PBEsol run on Mn5Ge3 (space group P63/mcm), on the lattice of Mn5Si3 finished: calculated bandgap = 0.0 eV; vs experiment: unstrained Mn5Ge3 (P63/mcm): band gap 0 eV (metallic, no gap)
rev-vdW-DF2 run on PbC11 (space group P-6m2) finished: density = 4.045 g/cm³, average nearest-neighbor distance = 1.639 Å, cell length a = 2.838 Å, lattice parameter c = 19.97 Å, avg. NN distance at the Pb site (3 neighbors) = 1.639 Å
r²SCAN run on arsenious oxide (As2O3), two-dimensional (2D) nanosheet finished: electron affinity = 2.1 eV
GW (G0W0 from PBE) run on aluminium nitride (AlN), +1.5% biaxial strain in the (0001) plane finished: calculated bandgap = 5.2 eV; vs experiment: unstrained AlN (adamantine, P63mc): band gap 6.2 eV (300 K)
revTPSS run on Pt2GeSi (space group Pmc21), +2% biaxial strain in the (001) plane finished: near-Fermi-level density of states (DOS, window half-width ≈ 0.2 eV) = 0.255 states/eV per atom
MACE-MPA-0 (machine-learned potential) run on Pb2CuIn (space group P4/mmm) finished: G_Hill = 6.36 GPa, aggregate Young's modulus Y (VRH) = 18.18 GPa, elastic stiffness c11 = 48.04 GPa, elastic stiffness c12 = 40.00 GPa, elastic stiffness c13 = 40.23 GPa, elastic stiffness c33 = 50.71 GPa
MS2 run on Ga4PAs3 (space group Amm2) finished: hole effective mass (harmonic mean over directions) = 0.128 m_e
PBE run on IrPtSi4 (space group P4/mmm), +3% shear strain between [100] and [001] finished: near-Fermi-level density of states (DOS, window half-width ≈ 0.2 eV) = 0.201 states/eV per atom, strain energy = 2.285 meV atom⁻¹, shearing stress = 1.612 GPa
MACE-MPA-0 (machine-learned potential) run on RuTiSi4 (space group R-3m) finished: bulk modulus B0 = 108 GPa
r2SCAN+rVV10 run on ScTaMn4 (space group P-6m2), +1.6% biaxial strain in the (0001) plane finished: near-Fermi-level density of states (DOS, window half-width ≈ 0.4 eV) = 1.216 states/eV per atom
PBEsol run on In6P5Sb (space group Cm), +1% uniaxial strain along [100], other dimensions held finished: average nearest-neighbor distance = 2.574 Å, shortest P–neighbor distance in the first coordination shell = 2.545 Å, d_max from P to its first coordination shell = 2.604 Å
rev-vdW-DF2 run on WMoS2Se2 (space group P-6m2) finished: V/N = 19 Å^3/atom
PBE run on La3Ag3Si2Ge (space group P-6), +0.5% biaxial strain in the (0001) plane (remark: doubtful) finished: near-Fermi-level density of states (DOS, window half-width ≈ 0.2 eV) = 0.163 states/eV per atom
MACE-MPA-0 (machine-learned potential) run on TiMoN2 (space group Pmma) finished: V/N = 10 Å^3/atom
LDA run on Sc2InN3 (space group P-3m1), +2% biaxial strain in the (10-10) plane (remark: doubtful) finished: effective mass of electrons = 0.50 m_e
PBE run on FePtNi6 (space group Pmm2), -1.5% biaxial strain in the (001) plane finished: near-Fermi-level density of states (DOS, window half-width ≈ 0.2 eV) = 1.267 states/eV per atom, degree of spin polarisation around EF = -71.56 %, largest atomic spin magnetic moment = 2.915 μB, strain energy = 5.267 meV atom⁻¹, average of the two in-plane principal stresses (tension taken as positive) = -4.944 GPa
PBEsol run on Fe4Co3Pd (space group Im-3m) finished: near-Fermi-level density of states (DOS, window half-width ≈ 0.2 eV) = 1.042 states/eV per atom, degree of spin polarisation around EF = -72.46 %, largest atomic spin magnetic moment = 2.657 μB
PBEsol run on wurtzite InN (space group P63mc), +2% biaxial strain in the (0001) plane finished: out-of-plane strain normal to (0001) = -1.645 %
PBE+D3(BJ) run on Pt4SSe4Te3 (space group P3m1), +1.5% biaxial strain in the (0001) plane, other dimensions held finished: average nearest-neighbor distance = 2.595 Å, shortest Te–neighbor distance in the first coordination shell = 2.648 Å, d_max from Te to its first coordination shell = 2.682 Å
PBE run on MgCd2HgSe4 (space group Pmm2), -3% uniaxial strain along [010] finished: strain energy = 3.729 meV atom⁻¹, σ_uniaxial (tensile > 0) = -1.310 GPa
PBE run on ScLaAl2O6 (space group P-3m1) finished: density = 4.575 g/cm³, average nearest-neighbor distance = 1.947 Å, cell length a = 3.481 Å, lattice parameter c = 11.54 Å, avg. NN distance at the La site (6 neighbors) = 2.359 Å
PBEsol run on TiC2O6 (space group C222) finished: hole effective mass (harmonic mean over directions) = 1.977 m_e
SevenNet-l3i5 (machine-learned potential) run on BaAl2SnO6 (space group P4/mmm) finished: V/N = 11 Å^3/atom
PBE run on rubidium tin tribromide (RbSnBr3) (space group Pm-3m), -0.5% biaxial strain in the (111) plane finished: effective mass of electrons = 0.13 m_e